Calculated properties

BiOF [Pnma] / r²SCAN / calculated band gap: 3.18 eV; vs experiment: BiOF (P4/nmm): band gap 3.64 eV (optical gap)
Hf$_{2}$YKN$_{4}$ [No. 166] / HSE / calculated band gap: 2.33 eV
VCuBiO$_{5}$ [No. 19] / r²SCAN / calculated band gap: 1.29 eV
Al$_{6}$Be$_{6}$C$_{3}$Se$_{5}$S$_{4}$ [No. 3] / r²SCAN / calculated band gap: 2.21 eV
Rb2W3Mo3Te3Se3 [P-6] / r2SCAN+rVV10 / calculated band gap: 0.24 eV
barium selenite [No. 9] / DD-RSH-CAM with spin-orbit coupling / calculated band gap: 5.73 eV
magnesium aluminate spinel / HSE / calculated band gap: 7.18 eV
CdZn4O5 [P-4m2] / HSE / calculated band gap: 1.70 eV
HfYONS [No. 156] / HSE / calculated band gap: 2.85 eV
AlZnLi$_{4}$As$_{3}$ [No. 8] / DD-RSH-CAM with spin-orbit coupling / calculated band gap: 1.65 eV
ordered Cd$_{0.5}$Zn$_{0.5}$O [No. 26] / HSE / calculated band gap: 1.59 eV
CdHgMg$_{2}$S$_{4}$ [No. 121] / HSE / calculated band gap: 2.59 eV